First-principles data

Task: estimate the PBE result for the barium cadmium phosphide BaCd2P2 (space group P-3m1) (-0.8% equibiaxial strain in (0001)).
Answer: lattice parameter a 4.415 Å, cell parameter along the c axis 7.640 Å, theoretical density 5.460 g/cm³, average nearest-neighbor distance 2.788 Å, shortest Ba–neighbor distance in the first coordination shell 3.256 Å and distance from Ba to its farthest first-shell neighbor 3.256 Å
In the lab, unstrained BaCd2P2 (P-3m1) shows a = 4.402 Å (powder, Guinier X-ray diffraction).

Task: estimate the PBE result for CsCl-type MgPd.
Answer: lattice parameter a 3.188 Å, theoretical density 6.700 g/cm³ and average nearest-neighbor distance 2.761 Å
Experimentally, it has a = 3.16 Å (diffraction).

Q: What does r2SCAN give for Ta2O5 (space group Cm)?
A: The lattice parameter a is 12.67 Å, the unit-cell parameter b is 7.003 Å, the cell parameter along the c axis is 7.166 Å, the theoretical density is 8.156 g/cm³, the average nearest-neighbor distance is 1.939 Å and the β (conventional cell) is 121.9 degrees.
As measured, Ta2O5 (β, orthorhombic) has a density of 8.18 g/cm³.

Task: estimate the PBE result for B19 TiPd (space group Pmma) (ε_[010] = +3%, uniaxial).
Answer: lattice parameter a 4.539 Å, unit-cell parameter b 2.883 Å, cell parameter along the c axis 4.864 Å, theoretical density 8.049 g/cm³, average nearest-neighbor distance 2.736 Å and shortest Pd–neighbor distance in the first coordination shell 2.736 Å
In the lab, TiPd (Pmma) shows a = 4.56 Å (powder, X-ray diffraction, on the paper's own axes).

Q: What does PBEsol give for the cobalt manganese sulfide Co3Mn2S2 (space group R-3m) (-4.5% equibiaxial strain in (0001))?
A: The lattice parameter a is 4.798 Å, the cell parameter along the c axis is 12.44 Å, the theoretical density is 7.047 g/cm³, the average nearest-neighbor distance is 2.213 Å, the shortest Mn–neighbor distance in the first coordination shell is 2.399 Å and the distance from Mn to its farthest first-shell neighbor is 2.541 Å.

Task: estimate the PBEsol result for ThCr2Si2-type LaCo2P2 (+2% equibiaxial strain in (110)).
Answer: lattice parameter a 3.685 Å, cell parameter along the c axis 11.60 Å, theoretical density 6.723 g/cm³, average nearest-neighbor distance 2.371 Å, shortest P–neighbor distance in the first coordination shell 2.195 Å and distance from P to its farthest first-shell neighbor 2.195 Å
Measurements on unstrained LaCo2P2 (I4/mmm) find a = 3.815, c = 11.04 Å.

Q: What does PBEsol give for the Ru-Ni compound Ru5Ni (space group P-6m2)?
A: The lattice parameter a is 2.675 Å, the cell parameter along the c axis is 12.50 Å, the theoretical density is 12.08 g/cm³ and the average nearest-neighbor distance is 2.579 Å.

Q: What does PBE give for ordered GeZr0.5Ti0.5O3 (space group P4/mmm) (at a pressure of 8 GPa)?
A: The lattice parameter a is 3.966 Å, the cell parameter along the c axis is 7.852 Å, the theoretical density is 5.113 g/cm³, the average nearest-neighbor distance is 2.089 Å, the shortest Ge–neighbor distance in the first coordination shell is 2.685 Å and the distance from Ge to its farthest first-shell neighbor is 2.900 Å.

Q: What does r2SCAN give for PX-phase lead(II) titanate (+2.4% equibiaxial strain in (001))?
A: The lattice parameter a is 12.77 Å, the cell parameter along the c axis is 3.745 Å, the theoretical density is 6.593 g/cm³, the average nearest-neighbor distance is 1.920 Å, the shortest Ti–neighbor distance in the first coordination shell is 1.780 Å and the distance from Ti to its farthest first-shell neighbor is 1.943 Å.
In the lab, unstrained PbTiO3 (P4mm) shows a density of 7.9 g/cm³ (single crystal). In the lab, unstrained PbTiO3 (I4/m) shows a = 12.385, c = 3.82 Å (293 K, diffraction).

Task: estimate the PBE+D3(BJ) result for ordered W0.5Mo0.5PBr (space group P-6m2) (at a pressure of 4 GPa).
Answer: lattice parameter a 3.149 Å, cell parameter along the c axis 11.95 Å, theoretical density 8.112 g/cm³, average nearest-neighbor distance 2.522 Å, shortest Br–neighbor distance in the first coordination shell 2.611 Å and distance from Br to its farthest first-shell neighbor 2.611 Å

Q: What does r²SCAN+D3(BJ) give for TaWS2Se2 (space group P3m1)?
A: The lattice parameter a is 3.307 Å, the cell parameter along the c axis is 25.31 Å, the theoretical density is 8.130 g/cm³, the average nearest-neighbor distance is 2.489 Å, the shortest Se–neighbor distance in the first coordination shell is 2.539 Å and the distance from Se to its farthest first-shell neighbor is 2.576 Å.

Task: estimate the PBEsol result for the lithium magnesium manganese oxide LiMg2Mn3O8 (space group R3m) (-3.6% equibiaxial strain in (0001)).
Answer: lattice parameter a 5.522 Å, cell parameter along the c axis 14.87 Å, theoretical density 4.419 g/cm³, average nearest-neighbor distance 1.891 Å, shortest Mn–neighbor distance in the first coordination shell 1.875 Å and distance from Mn to its farthest first-shell neighbor 1.926 Å